Calculated properties

Crystal  Space group  System  Theory  Result  lab value
CsMg$_4$SbBi$_2$  P4/mmm  -  HLE17  mean electron effective mass 0.30 m_e  -
La-Ti-Ni-Pd compound LaTi$_2$NiPd  I4mm  -  DFT (LDA)  density of states within about 0.2 eV of the Fermi level 0.922 states/eV per atom  -
CuGa3P2Te2  P-4m2  -  PET-MAD-S 1.6 (machine-learned potential)  formation energy -0.4 eV/atom  -
SnGe$_3$Pb$_6$  I-4m2  -  DFT-r2SCAN  theoretical band gap 0.0 eV  -
Cd$_5$SeTe$_4$  I-4m2  -  DFT-HSE06  theoretical smallest direct gap 1.432 eV  Cd5SeTe4 (alloy, F-43m): band gap 1.43 eV (photoluminescence)
PbHfO$_3$ (lead hafnate)  R-3  -  DFT-PBEsol  mean electronic relative permittivity 5.056; long-wavelength refractive index (mean over directions) 2.249  -
gallium lead bromide Ga$_2$PbBr$_6$  R3  (0001)-plane biaxial strain: -4.5%  r²SCAN+D3(BJ)  theoretical smallest direct gap 3.254 eV  -
MgPb2Se3  P-3m1  -  DFT-r2SCAN  theoretical band gap 0.7 eV  -
Co4N  Pm-3m  +2.4% biaxial strain in the (001) plane  HSEsol  theoretical band gap 0.0 eV  -
W$_3$Nb$_2$MoRu$_3$Ni$_3$  P-1  -  DFT-PBEsol  transverse speed of sound in a polycrystal 2.975 km/s; elastic Debye temperature 411.9 K  -
NbRuCo2  P4/mmm  -  BEEF-vdW  elastic constant C13 170.9 GPa; elastic constant C33 343.8 GPa; elastic constant C44 164.2 GPa; Poisson's ratio (Hill average) 0.281; longitudinal speed of sound in a polycrystal 6.328 km/s; transverse speed of sound in a polycrystal 3.493 km/s  -
BC8 silicon  -  (111)-plane biaxial strain: +0.5%  MS1  theoretical band gap 0.0 eV  unstrained Si (Ia-3): band gap 0.03 eV (far-infrared transmission)
Hf$_2$W$_3$CN$_4$  P3m1  -  PET-OMat-S (machine-learned potential)  elastic constant C44 153.5 GPa; Poisson's ratio (Hill average) 0.252; longitudinal speed of sound in a polycrystal 6.211 km/s; transverse speed of sound in a polycrystal 3.576 km/s; elastic Debye temperature 532.2 K  -
Hf-Ru-Ni compound Hf$_3$Ru$_2$Ni  P4/mmm  fixed Hf$_3$Ru$_2$Ir cell  HISS+SOC  theoretical band gap 0.0 eV  -
β-strontium cyanamide  R-3m  -  DFT-r2SCAN  volume 17 Å³/atom  volume 17.12 Å³/atom (293 K, diffraction)
Ru-Rh-Pt-Al compound RuRhPt$_4$Al$_6$  I4/mmm  -  DFT-HSE06  density of states within about 0.4 eV of the Fermi level 0.206 states/eV per atom  -